{"formula": "Cu5SnGe", "sg": "P4/mmm, no. 123", "xc": "PET-OMat-S (machine-learned potential)", "volume [Å3/atom]": 14.8}
{"formula": "ScSeF", "sg": "P63mc", "xc": "r2SCAN", "volume [Å3/atom]": 17.8}
{"formula": "Pb2NbN3", "sg": "C2/c, no. 15", "xc": "PBEsol", "volume [Å3/atom]": 18.2}
{"formula": "BeAg2GeTe3S", "sg": "P1, no. 1", "xc": "PBEsol", "volume [Å3/atom]": 25.4}
{"formula": "Y3GaO6", "sg": "Cmc2_1, no. 36", "case": "(001) biaxial strain, ε = -1%", "xc": "r2SCAN", "volume [Å3/atom]": 13.1}
{"formula": "Ba2LaSbO6", "sg": "R-3, no. 148", "case": "(0001) biaxial strain, ε = -0.5%", "xc": "rSCAN", "volume [Å3/atom]": 16.0}
{"formula": "NaCuH2S2", "sg": "Pm, no. 6", "xc": "PBEsol", "volume [Å3/atom]": 15.6}
{"formula": "CuGaSi2O6", "sg": "R3, no. 146", "case": "(0001) biaxial strain, ε = -1%", "xc": "HSE06", "volume [Å3/atom]": 8.8}
{"formula": "Cd4OS3", "sg": "Pmn2_1, no. 31", "xc": "r2SCAN", "volume [Å3/atom]": 22.9}
{"formula": "KHgF3", "sg": "Pm-3m, no. 221", "xc": "LDA", "volume [Å3/atom]": 17.7, "experimental value": "KHgF3 (Cmmm): volume = 17.15 Å³/atom (diffraction)"}
{"formula": "CoAl2", "sg": "Fm-3m, no. 225", "xc": "LDA", "volume [Å3/atom]": 14.3}
{"formula": "In3Y3RhCuZn", "sg": "P-62c, no. 190", "xc": "PBEsol", "volume [Å3/atom]": 20.7}
{"formula": "Ba2CdReO6", "sg": "Fm-3m", "xc": "MACE-MPA-0 (machine-learned potential)", "volume [Å3/atom]": 15.3}
{"formula": "Co2PtCu", "sg": "P4mm", "xc": "PBEsol", "volume [Å3/atom]": 11.9}
{"formula": "Na4Cu2PSb", "sg": "Amm2", "xc": "r2SCAN", "volume [Å3/atom]": 21.9}
{"formula": "Hf2Pd3Au4", "sg": "C2/m, no. 12", "case": "uniaxial strain ε = +1.6% along [010]", "xc": "GAM", "volume [Å3/atom]": 17.8}
{"formula": "SbGa3P4", "sg": "P3m1, no. 156", "xc": "PET-MAD-S 1.6 (machine-learned potential)", "volume [Å3/atom]": 22.6}
{"formula": "Co2PdGeSi2", "sg": "P4/mmm, no. 123", "case": "under 6 GPa pressure", "xc": "r2SCAN", "volume [Å3/atom]": 11.8}
{"formula": "TiPt2S4Te2", "sg": "C2/m", "xc": "rev-vdW-DF2", "volume [Å3/atom]": 22.2}
{"formula": "V4CrCN4", "sg": "I4mm, no. 107", "xc": "PBEsol", "volume [Å3/atom]": 8.5}
{"formula": "Ca2OsBiO6", "sg": "R-3, no. 148", "xc": "HSE06", "volume [Å3/atom]": 13.8}
{"formula": "LaAu2Li2", "sg": "I4/mmm, no. 139", "xc": "GAM", "volume [Å3/atom]": 23.2}
{"formula": "Ba4PbSeI2", "sg": "P2/m, no. 10", "case": "(001) biaxial strain, ε = -4.5%", "xc": "PET-OMat-S+D3(BJ) (machine-learned potential)", "volume [Å3/atom]": 41.1}
{"formula": "alpha-arsenic telluride", "sg": "C2/m, no. 12", "case": "(100) biaxial strain, ε = -0.8%", "xc": "r2SCAN+D3(BJ)", "volume [Å3/atom]": 28.7, "experimental value": "unstrained As2Te3 (C2/m): volume = 28.47 Å³/atom (diffraction)"}